Simulation summary

compound & space group & case & method & remark & result & experimental value \\
\hline
CrPCl & - & freestanding sheet & LDA & doubtful & CBM depth below vacuum 5.7 eV & - \\
Zn2PBr & - & sheet, two layers, turned 180°, Br over Zn & RPBE & doubtful: the gap is so narrow that the bands may be crossed or inverted & computed minimum direct energy gap 0.123 eV & - \\
Fe2PdPtNi4 & Pm & 2/2 SL & AM05 & - & total magnetic moment per atom 1.2 μB/atom & - \\
MoSTe & - & sheet, two layers, parallel, S over a hollow & PBE+D3(BJ) & doubtful & CBM depth below vacuum 3.3 eV & - \\
thallium lead iodide & Cmcm & - & MS2 & doubtful: it includes the strain energy of another functional's geometry & formation energy from the elements -0.7 eV/atom & - \\
vanadium disulfide & - & freestanding sheet & rSCAN & - & maximum local spin moment 0.972 μB & - \\
SnPbCSi & Pm & 2/2 SL & r2SCAN & - & V/N 23 Å³/atom & - \\
CaSnF2I2 & P4mm & - & LDA & - & incompressibility 33 GPa & - \\
Pb2CSi & P-4m2 & - & PBEsol & - & density of states N(E) averaged over approximately EF ± 0.4 eV 0.270 states/eV per atom & - \\
W2Re & Fmmm & - & PBEsol & - & V/N 15 Å³/atom & - \\
SnGe3S2Se2 & Pm & - & LDA & - & V/N 21 Å³/atom & - \\
TiNbCN & P3m1 & - & PET-OMAD-S (machine-learned potential) & - & incompressibility 263 GPa & - \\
ZrScRu6C2 & P4/mmm & 1/1 SL & PBE & - & incompressibility 250 GPa & - \\
SnSSe & - & freestanding sheet, two monolayers stacked with a 180° twist, sulfur above sulfur & PBE+D3(BJ) & doubtful & CBM depth below vacuum 5.1 eV & - \\
BaSrCuO2Br & R-3m & 2/2 SL & LDA & - & V/N 23 Å³/atom & - \\
Sn4TeSSe2 & P4/mmm & 2/2 SL & SevenNet-l3i5 (machine-learned potential) & - & V/N 28 Å³/atom & - \\
InGa2AlP4 & Pm & - & PBE & - & CBM effective mass 0.15 m_e & - \\
cubic barium stannate & - & - & PBEsol & - & V/N 14 Å³/atom & volume = 13.87 Å³/atom (diffraction) \\
rock-salt BaSe & Fm-3m & - & PBE & - & harmonic mean of the directional hole effective masses 0.484 m_e & - \\
MnFeW2Si4 & Pmm2 & 1/1 SL & r²SCAN+rVV10 & doubtful: it includes the strain energy of another functional's geometry & formation energy from the elements 0.0 eV/atom & - \\
WSTe & - & freestanding sheet, 180°-twisted bilayer, S-on-W stacking & r2SCAN & doubtful & CBM depth below vacuum 3.0 eV & - \\
Ta4Nb2C3N3 & P-62m & 1/1 SL & PBEsol & - & V/N 11 Å³/atom & - \\
Mg3Zn3S4Se2 & R3 & 2 + 2 superlattice & PBE & doubtful: it includes the strain energy of another functional's geometry & formation energy from the elements -1.0 eV/atom & - \\
chalcopyrite copper gallium sulfide & - & - & r2SCAN & - & CBM effective mass 0.16 m_e & electron mass = 0.13 m_e (phase-shift-difference) \\